[DFT-HSE06] tetragonal ZnSiN2 (No. 122): calculated bandgap = 4.59 eV
[DFT-HSE06] orthorhombic HgBiO2Br (No. 60): calculated bandgap = 2.69 eV
[DFT-r2SCAN] orthorhombic PtUB4 (No. 65): calculated bandgap = 0.00 eV
[DD-r²SCANH with spin-orbit coupling] monoclinic TaInO4: calculated bandgap = 6.27 eV
[DFT-PBE] MnCoGe (Pnma): calculated bandgap = 0.00 eV
[DFT-PBEsol] cubic CrCoTe (No. 216): calculated bandgap = 0.00 eV
[HSEsol] Cs2AgInBr6 (P4/mmm): calculated bandgap = 0.69 eV [observed: Cs2AgInBr6 (Fm-3m): optical gap 2.36 eV (powder, diffuse reflectance)]
[r²SCANh] hexagonal LuTlO2 (No. 194): calculated bandgap = 2.03 eV